Calculated properties

Formula & Space group & System & Theory & Result & experimental value \\
\hline
GaAl2PAs2 & I-4m2 & +2% uniaxial strain along [001] & DFT (r2SCAN) & energy relative to the unstrained cell 2.377 meV/atom; uniaxial stress, positive in tension 1.787 GPa & - \\
Al$_{3}$W$_{2}$V & P4/mmm & on the lattice of Ta3W2V & hybrid DFT (HSE06) & computed band gap 0.0 eV & - \\
Y2ScInN4 & Pmm2 & - & MACE-MPA-0+D3(BJ) (machine-learned potential) & formation energy -1.4 eV/atom & - \\
ZrNbGe & P4/nmm & - & r²SCAN+SOC & density of states within about 0.4 eV of the Fermi level 0.447 states/eV per atom & - \\
Ni$_{2}$CuAl & I4/mmm & - & MS-B86bl & formation energy -0.4 eV/atom & Ni2CuAl (alloy, Pm-3m): formation enthalpy -155.6 kJ/mol (high-temperature direct reaction calorimetry) \\
CaTlSeBr & R3m & - & DFT-LDA & volume 29 Å³/atom & - \\
ZrAuCu4 & F-43m & +1.6% biaxial strain in the (111) plane & DFT (r2SCAN) & density of states within about 0.2 eV of the Fermi level 0.530 states/eV per atom; energy relative to the unstrained cell 6.336 meV/atom; mean in-plane stress, positive in tension 4.391 GPa & - \\
InGa$_{3}$Al$_{2}$P$_{6}$ & Cm & - & PBEsol+D3 & computed band gap 1.4 eV & - \\